Simulation summary

| Compound | Space group | System | Theory | Remark | Result | experimental value |
|---|---|---|---|---|---|---|
| Na2PdC2 | P-3m1 | +2.4% biaxial strain in the (0001) plane, other dimensions held | WC | - | conduction-band effective mass 0.23 mₑ | - |
| Ca2ZrSnO6 | P4/mmm | - | PBEsol | - | formation energy -2.73 eV atom⁻¹ | - |
| ordered HgS0.5Se0.5 | P3m1 | - | PBE | doubtful | arithmetic mean of the Voigt and Reuss shear moduli 13.77 GPa; aggregate Young's modulus Y (VRH) 37.51 GPa; elastic stiffness constant C11 64.56 GPa; elastic stiffness constant C12 39.93 GPa; elastic stiffness constant C13 30.89 GPa; elastic stiffness constant C33 76.89 GPa | - |
| ScGaTa2O8 | Imm2 | - | PBE | - | atomic volume 11.7 Å³ per atom | - |
| WSnSe2Te2 | P3m1 | - | HSE06 | - | calculated E_gap 0.00 eV | - |
| ordered Si0.5Ge0.5 | R3m | +0.8% biaxial strain in the (0001) plane | PBEsol | - | E_strained − E_unstrained 1.605 meV per atom; direction-averaged in-plane stress σip (positive for tension) 1.495 GPa | - |
| copper(I) vanadate | I-42m | +3% uniaxial strain along [100], other dimensions held | MACE-MPA-0 (machine-learned potential) | - | E_strained − E_unstrained 4.870 meV per atom; uniaxial stress σ (positive in tension) 4.147 GPa | - |
| zinc germanium nitride | R3m | -1% uniaxial strain along [0001] | PBEsol | without LO-TO splitting | maximum zone-center phonon frequency (no LO-TO splitting) 773 cm⁻¹ | unstrained ZnGeN2 (Pna21): highest zone-centre phonon 785.9 cm⁻¹ (single crystal, polarized micro-Raman) |
| Pt4GeV | P-6m2 | +1.2% biaxial strain in the (0001) plane | PBEsol | - | mean density of states in a window of roughly ±0.2 eV centred on EF 0.891 states/eV per atom; degree of spin polarisation around EF 31.58 %; max. atomic spin moment ms 1.053 μB; E_strained − E_unstrained 5.087 meV per atom; direction-averaged in-plane stress σip (positive for tension) 4.800 GPa | - |
| θ-TaN | P-6m2 | -1.5% biaxial strain in the (0001) plane | SevenNet-0 (machine-learned potential) | - | E_strained − E_unstrained 9.049 meV per atom; direction-averaged in-plane stress σip (positive for tension) -9.026 GPa | - |
| Ru2IrAg | Pmm2 | +1% biaxial strain in the (001) plane | PBEsol | - | atomic volume 14.5 Å³ per atom | - |
| Pt2GePb | Pmn21 | - | LDA | - | formation energy -0.25 eV atom⁻¹ | - |
| vacancy-ordered double perovskite rubidium hexabromostannate | - | at 4 GPa | PBEsol | - | atomic volume 28.2 Å³ per atom | - |
| Al4C2Si | R3m | - | PET-MAD-S 1.6 (machine-learned potential) | doubtful: it relaxed to a cell whose proportions differ from the given one's by over 8% | atomic volume 13.7 Å³ per atom | - |
| BiFeO2S | P4mm | +4.5% uniaxial strain along [110] | HSE06 | - | net magnetization 0.00 Bohr magnetons per atom | - |
| cubic SRO | Pm-3m | at 5 GPa | PBE | doubtful | net magnetization 0.31 Bohr magnetons per atom | SrRuO3 (GdFeO3-type orthorhombic perovskite, Pnma) at ambient pressure: saturation moment per atom 0.32 μB (approximate) |
| Zn2AsBr | R3m | - | optB88-vdW | - | lowest optical-branch frequency at the BZ center (negative for an imaginary mode) 52.51 cm⁻¹ | - |
| NbSiC2 | P3m1 | +1.5% uniaxial strain along [1-100], other dimensions held | PBEsol | - | mean density of states in a window of roughly ±0.2 eV centred on EF 0.230 states/eV per atom; E_strained − E_unstrained 2.824 meV per atom; uniaxial stress σ (positive in tension) 5.099 GPa | - |
| In5PAs2Sb2 | R3m | - | PBE | - | atomic volume 31.9 Å³ per atom | - |
| VNbN2 | P-3m1 | on the lattice of VMoN2 | PBEsol | - | mean nearest-neighbour distance 2.075 Å; average distance from the Nb site to its 6 nearest neighbors 2.173 Å | - |
| Ba2CaTi3O9 | Amm2 | +0.75% biaxial strain in the (001) plane | MACE-MPA-0+D3(BJ) (machine-learned potential) | - | E_strained − E_unstrained 1.493 meV per atom; direction-averaged in-plane stress σip (positive for tension) 2.498 GPa | - |
| manganese monoxide | I-4m2 | -1.5% biaxial strain in the (001) plane | LDA | - | max. atomic spin moment ms 3.282 μB; E_strained − E_unstrained 2.137 meV per atom; direction-averaged in-plane stress σip (positive for tension) -1.964 GPa | unstrained MnO (Fm-3m): ordered moment 4.79 μB (for Mn) |
| HfSi4C5 | R3m | - | PBEsol | - | formation energy -0.14 eV atom⁻¹ | - |
| lithium nickelate | P4/mmm | +1.5% biaxial strain in the (110) plane | PBE | - | atomic volume 8.2 Å³ per atom | - |